Computed values

formula; space group; system; observed; functional; remark; result
HfVO4; I-4m2; -3% biaxial strain in the (001) plane; -; DFT-PBE; -; "density of states within about 0.2 eV of the Fermi level 0.582 states/eV per atom; spin polarisation near the Fermi level 99.06 %; largest spin moment on one atom 1.031 μB; mean in-plane stress, positive in tension -7.976 GPa"
Pt3PdSi4; Pm; +1.2% shear strain between [001] and [100]; -; WC; -; density of states within about 0.2 eV of the Fermi level 0.232 states/eV per atom
LuIn2Bi2As; #187; -; -; DFT-PBE; -; density of states within about 0.2 eV of the Fermi level 0.061 states/eV per atom
Ag5CuSn2; Pmm2; -3% biaxial strain in the (100) plane, other dimensions held; -; DFT-r2SCAN; -; density of states within about 0.2 eV of the Fermi level 0.261 states/eV per atom
PtIr2Al6; #47; -; -; DFT-r2SCAN; -; density of states within about 0.2 eV of the Fermi level 0.366 states/eV per atom
WMo3N4; #12; -1.2% biaxial strain in the (100) plane; -; DFT-r2SCAN; -; "density of states within about 0.2 eV of the Fermi level 0.432 states/eV per atom; energy relative to the unstrained cell 6.411 meV/atom; mean in-plane stress, positive in tension -8.220 GPa"
HfTa3C4; Pm-3m; -; -; DFT-PBE; doubtful; density of states within about 0.2 eV of the Fermi level 0.287 states/eV per atom
YS; Fm-3m; on the lattice of ScS; unstrained YS (NaCl type, Fm-3m): shear modulus 48.88 GPa (polycrystal); optB88-vdW; -; "density of states within about 0.2 eV of the Fermi level 0.367 states/eV per atom; mean Fermi velocity 10.48 10⁵ m/s; shear modulus (Hill average) 71.14 GPa; Young's modulus (Hill average) 190.1 GPa; elastic constant C11 491.2 GPa; elastic constant C12 45.00 GPa"
CaCu2Si2; I4/mmm; -; -; DFT-PBEsol; -; "density of states within about 0.2 eV of the Fermi level 0.301 states/eV per atom; Drude plasma energy (mean over directions) 5.907 eV; Drude plasma energy (in the basal plane) 5.512 eV; Drude plasma energy (along c) 6.627 eV; resistivity times mean free path, ρλ (mean over directions) 12.09 10⁻¹⁶ Ω m²; resistivity times mean free path, ρλ (in the basal plane) 13.87 10⁻¹⁶ Ω m²"
Sr2PdZnSi6; #8; at 15 GPa; -; rVV10; -; density of states within about 0.2 eV of the Fermi level 0.217 states/eV per atom
SrPd2As2; I4/mmm; +3% biaxial strain in the (001) plane; -; DFT-PBE; doubtful: the k-mesh, or the interpolation on it, may be too coarse; density of states within about 0.2 eV of the Fermi level 0.405 states/eV per atom
gamma-TiAl; P4/mmm; -; TiAl (γ, P4/mmm): shear modulus 70.1 GPa, Young's modulus 170 GPa (approximate value); optB88-vdW; -; "density of states within about 0.2 eV of the Fermi level 0.893 states/eV per atom; mean Fermi velocity 3.705 10⁵ m/s; shear modulus (Hill average) 66.73 GPa; Young's modulus (Hill average) 167.5 GPa; elastic constant C11 193.4 GPa; elastic constant C12 66.31 GPa"
L12 Ni3Al; -; -; ordered moment 0.075 μB (cubic Cu3Au type (L1_2), for Ni, magnetisation); DFT-PBEsol; -; "density of states within about 0.2 eV of the Fermi level 0.904 states/eV per atom; mean Fermi velocity 2.378 10⁵ m/s; spin polarisation near the Fermi level -39.00 %; largest spin moment on one atom 0.239 μB; Drude plasma energy (mean over directions) 4.389 eV; resistivity times mean free path, ρλ (mean over directions) 9.525 10⁻¹⁶ Ω m²"
LaFe2Si2; I4/mmm; on the lattice of LaRu2Si2; -; DFT-r2SCAN; -; density of states within about 0.2 eV of the Fermi level 0.592 states/eV per atom
Ti4NbN5; #12; +2% biaxial strain in the (010) plane; -; DFT-PBEsol; -; "density of states within about 0.2 eV of the Fermi level 0.431 states/eV per atom; energy relative to the unstrained cell 13.16 meV/atom; mean in-plane stress, positive in tension 11.15 GPa"
PtNiCu2Al4; #47; -1% biaxial strain in the (001) plane; -; DFT-r2SCAN; -; "density of states within about 0.2 eV of the Fermi level 0.233 states/eV per atom; energy relative to the unstrained cell 1.043 meV/atom; mean in-plane stress, positive in tension -1.168 GPa"